Calculated properties

* 2H-copper aluminum oxide: r2SCAN+D3(BJ)-ATM (remark: without LO-TO splitting) highest Γ-point phonon frequency 869 cm^-1 [observed: CuAlO2 (delafossite 3R, R-3m): highest zone-centre phonon 773 cm⁻¹ (powder, 300 K, Raman spectroscopy)]
* TaNbRh4Al6 (I4/mmm): PET-OMat-S (machine-learned potential) (remark: without LO-TO splitting) highest Γ-point phonon frequency 372 cm^-1
* CdSe (I4/m): PET-OMat-S (machine-learned potential) (remark: without LO-TO splitting) highest Γ-point phonon frequency 208 cm^-1
* SnKH (Ama2, No. 40), (001) plane strained biaxially by -3%, remaining dimensions unchanged: r²SCAN (remark: without LO-TO splitting) highest Γ-point phonon frequency 1557 cm^-1
* YAcNa₂S₄ (P2/m, No. 10), 4.5 GPa: PET-MAD-S 1.6 (machine-learned potential) (remark: without LO-TO splitting) highest Γ-point phonon frequency 316 cm^-1
* SrLaAg2Ga2 (P-3m1): HSE06 (remark: doubtful: it relaxed to a cell whose proportions differ from the given one's by over 8%; without LO-TO splitting) highest Γ-point phonon frequency 153 cm^-1
* InAlS3 (Cc): PET-MAD-S 1.6 (machine-learned potential) (remark: without LO-TO splitting) highest Γ-point phonon frequency 494 cm^-1
* PtRu (P4/mmm, No. 123): HSE06 (remark: without LO-TO splitting) highest Γ-point phonon frequency 209 cm^-1
* δ′-NbN (P63/mmc): r²SCAN (remark: without LO-TO splitting) highest Γ-point phonon frequency 664 cm^-1
* Mg₄CsPAs₂ (P4/mmm, No. 123), (100) plane strained biaxially by +2%, remaining dimensions unchanged: GGA-PBEsol (remark: without LO-TO splitting) highest Γ-point phonon frequency 310 cm^-1
* Al₂ZnSeTe₃ (P1, No. 1), -1.5% strain applied along the [001] axis: r²SCAN (remark: without LO-TO splitting) highest Γ-point phonon frequency 349 cm^-1
* AlAs (aluminum arsenide), (111)-plane biaxial strain: +2%: GGA-PBEsol (remark: without LO-TO splitting) highest Γ-point phonon frequency 347 cm^-1 [observed: unstrained AlAs (zinc blende, F-43m): highest zone-centre phonon 363 cm⁻¹ (Raman)]